Calculated properties

Crystal	Symmetry	System	Method	Calculated band gap [eV]	observed
ZnO	F-43m, cubic	uniaxially strained by +2.4% along [110]	GW (G0W0@PBE)	1.73	unstrained ZnO (zinc blende, F-43m): band gap 3.27 eV
AlSb	-	biaxial ε∥ = +1.5%, (110) plane	PBE+D3	1.01	unstrained AlSb (sphalerite, F-43m): band gap 1.6 eV (298 K)
rhombohedral perovskite KNbO3	-	under 2 GPa pressure	GW (G0W0@PBE)	3.32	-
Si2N2O	Cmc2_1, orthorhombic	uniaxially strained by +3% along [010]	GLLB-SC	7.93	-
In2AlP2Sb	I-4m2	-	r2SCAN	0.81	-
alpha-alane (AlH3)	-	-	revPBE	2.68	optical gap 3.72 eV (powder, UV-vis diffuse reflectance absorption edge)
TaSiB2	R-3m, rhombohedral	-	PBEsol	0.00	-
zinc-blende ZnS	-	-	PBE0	4.16	band gap 3.6 eV (β, 0 K)
tetragonal LaC2	I4/mmm, tetragonal	uniaxially strained by +1% along [110]	r2SCAN	0.00	unstrained LaC2 (I4/mmm): band gap 0 eV (a metal, no gap)
ZnCd3Se4	P-43m, cubic	-	HSE06@PBE	1.59	-
Al4P3As	R3m, rhombohedral	-	PBE	1.39	-
WTiC	I-4m2, tetragonal	-	r2SCAN	0.00	-